formula & symmetry & system & functional & computed band gap [eV] & experimental value \\
\hline
ordered Mg0.25Cd0.25Zn0.5S & R3m & - & vdW-DF-cx & 1.71 & - \\
intermetallic Ca4Zn & I4/m & - & DFT-HSE06 & 0.00 & - \\
CsH2N & Cm & - & PBEsol+D3 & 1.76 & - \\
Bi2O2Se & I4/mmm & - & PBE0 & 1.81 & - \\
Sb4S5 & P21 & - & vdW-DF-C09 & 1.41 & - \\
PbCdSSe & P-6m2 & lattice parameters set to MgPbSSe values & DFT (LDA) & 0.31 & - \\
Al2GaP2As & I-4m2 & uniaxial [110] strain of +4.5% & DFT-HSE06 & 2.03 & - \\
InAu2Sb & R-3m & +2.4% uniaxial strain along [1-100] & HSEsol & 0.00 & - \\
LaScNiCu & Amm2 & - & SCAN & 0.00 & - \\
ordered MoS0.5Se1.25Te0.25 & P3m1 & - & DFT-HSE06 & 0.00 & - \\
KNaLiVS4 & I-4 & on the lattice of KNaLiVSe4 & DFT-HSE06 & 2.39 & - \\
barium phosphide (BaP3) & C2/m & - & GLLB-SC & 1.50 & - \\
B4PAsSb2 & I-42m & +1.5% (001) biaxial strain & HSE12 & 1.45 & - \\
ordered Si0.5Ge0.5 & P3m1 & +4.5% (0001) biaxial strain & DFT-HSE06 & 0.31 & Si0.5Ge0.5 (alloy, amorphous): optical gap = 1.45 eV (film, hydrogenated a-Si,Ge:H, about 50 at.% Ge, glow discharge, Tauc plot) \\
Ca2BaPAs & P4mm & - & DFT-HSE06 & 2.36 & - \\
Al2PNbO8 & Cmmm & - & M06-SX & 3.21 & - \\
strontium vanadium palladium oxide (SrV2PdO8) & P-3 & - & LC-ωPBE & 8.98 & - \\
Zn5MgTeSSe4 & Cm & - & DFT-HSE06 & 1.88 & - \\
GaIn2BSb2As2 & Pmm2 & - & HISS & 0.00 & - \\
lutetium sulfide (Lu2S3) & R-3 & - & RS-DDH & 3.49 & Lu2S3 (R-3c): band gap = 3.44 eV (295 K, optical absorption edge) \\
B3P2Sb & P-4m2 & - & PBE0+SOC & 1.41 & - \\
rubidium silver tin chloride (RbAgSnCl6) & P312 & lattice parameters set to CsAgSnCl6 values & DSH & 6.05 & - \\
intermetallic ScHfZnCd & P4mm & - & WC & 0.00 & - \\
InCdCaNaBr6 & R3 & - & DFT-HSE06 & 3.19 & - \\
ordered BeS0.5Se0.5 & P-4m2 & +1% (100) biaxial strain & PBEsol0 & 3.95 & - \\
AuNb4SiC2 & P-6m2 & - & optB88-vdW & 0.00 & - \\
GaIn2As2Sb & P-3m1 & shear strain of +2.25% between the [0001] and [1-100] directions & HISS+SOC & 0.00 & - \\
Ag8SF6 & R-3 & under biaxial strain of +1.5% in the (10-10) plane, other dimensions fixed & DFT-HSE06 & 1.13 & - \\
BN & P-6m2 & uniaxial [0001] strain of +1.5% & DFT (LDA) & 4.20 & unstrained BN (P-6m2): optical gap = 6.04 eV (deep-UV cryogenic micro-photoluminescence of the exciton) \\
YInNa2IBr5 & P1 & - & r²SCANh & 3.98 & - \\
SnCs2Cl2I2 & I4/mmm & - & HISS+SOC & 2.11 & optical gap = 2.62 eV \\
molybdenum oxide (MoO3) & P63 & +1.2% (10-10) biaxial strain & DFT-HSE06 & 3.55 & unstrained MoO3 (α, orthorhombic): band gap = 3.0 eV (bulk, approximate value) \\